Formula, Symmetry, Case, Theory, Calculated minimum direct energy gap [eV], measured
BiGe2SbTe5, P3m1, -, rev-vdW-DF2, 0.419, -
PbCdS2, R3m, -, PBEsol+D3, 1.797, -
GeSn3O4, Cm, under an applied pressure of 2 GPa, HSE06@PBE, 2.400, -
SrHfO3, P4/mbm, -, LDA, 3.760, "SrHfO3 (Pnma): band gap 6.1 eV (film, spectroscopic ellipsometry)"
SnGe2SiO8, P2/m, +1% biaxial strain in the (001) plane, GW (G0W0 from PBEsol), 3.596, -
Al3AsSb2, P3m1, -, PBE0@PBE, 1.735, -
MgZnTi2O6, C2/c, -, HSE06, 5.335, -
yttrium tantalate, P-4m2, -, r2SCAN+SOC, 3.318, "YTaO4 (C2/c): optical gap 5.0 eV (single crystal, absorption edge from Tauc plots of polarized transmittance)"